Compound, Space group, System, Method, Remark, Result, expt.
AgAu2Al, P63/mmc, -, HISS+SOC, -, mean atomic volume 17.7 Å3/atom, -
GeSiW, "I4mm, #107", -, TPSS, -, formation enthalpy -0.19 eV per atom, -
ordered PbSe₀.₈Te₀.₂, "R3̄m, #166", -, DFT (PBEsol), without LO-TO splitting, ω_max(Γ) 145 cm⁻¹, -
IrTa₂Ti, "Fm3̄m, #225", -, r2SCAN meta-GGA, without LO-TO splitting, ω_max(Γ) 265 cm⁻¹, -
Al5P3Bi2, R3m, -, DFT (PBEsol), -, stiffness matrix element C33 125.3 GPa; stiffness matrix element C44 25.11 GPa; Poisson's ratio (Hill) 0.297; longitudinal acoustic velocity (polycrystalline average) 4.789 km/s; transverse wave speed cT in a polycrystalline solid 2.573 km/s; Debye temperature ΘD from the average sound velocity 294.8 K, -
Al₉Ta₂W, "Fmmm, #69", -, MS2, doubtful: it includes the strain energy of another functional's geometry, formation enthalpy -0.24 eV per atom, -
RuPt2Li, P4/mmm, -, PET-OMAD-S (machine-learned potential), -, lowest q = 0 optical phonon frequency ν_opt (minus sign if imaginary) 89.88 cm⁻¹, -
Sn2Pb2S2TeSe, Pm, "+2.4% uniaxial strain along [100], other dimensions held", DD-RSH-CAM, -, calculated energy band gap 1.02 eV, -
MgIn3, I4/mmm, on the lattice of TiIn3, r2SCAN meta-GGA, -, lowest q = 0 optical phonon frequency ν_opt (minus sign if imaginary) 71.62 cm⁻¹, -
CaAg3Ga2, Cmmm, -, HSE06 hybrid DFT, -, electronic density of states near the Fermi level (within about 0.4 eV) 0.298 states/eV per atom, -
Cd₂GeSe₄, "I4̄2m, #121", -, DD-r²SCANH, -, calculated energy band gap 2.70 eV, -
Al₃Bi₄GaO₁₂, "P1̄, #2", -, HSE06 hybrid DFT, -, density ρ 8.916 g/cm^3; mean nearest-neighbour (NN) spacing 2.006 Å; a-axis length 5.334 Å; b lattice parameter 5.429 Å; c lattice constant 7.580 Å; mean distance d_avg of the 8 nearest atoms from the Bi site 2.496 Å, -
Au₈NbV, "Cmmm, #65", -, r2SCAN meta-GGA, -, formation enthalpy -0.08 eV per atom, -
BaCaS₄Sr₂, "Cmmm, #65", -, r2SCAN meta-GGA, -, "orientationally averaged electronic relative permittivity εr,∞ 4.418; polarization-averaged long-wavelength refractive index 2.102", -
orthorhombic ruthenium diboride, -, -, CHGNet 0.3.0 (machine-learned potential), -, mean atomic volume 9.1 Å3/atom, volume 8.97 Å³/atom (diffraction)
RuRh3, Pmmm, -, DFT (PBEsol), -, Poisson's ratio (Hill) 0.242; longitudinal acoustic velocity (polycrystalline average) 6.689 km/s; transverse wave speed cT in a polycrystalline solid 3.902 km/s; Debye temperature ΘD from the average sound velocity 541.8 K, "Rh0.75Ru0.25 (alloy, Fm-3m): Debye temperature 396.9 K (calorimetric, from 1.4 to 4.2 K data, low-temperature specific heat)"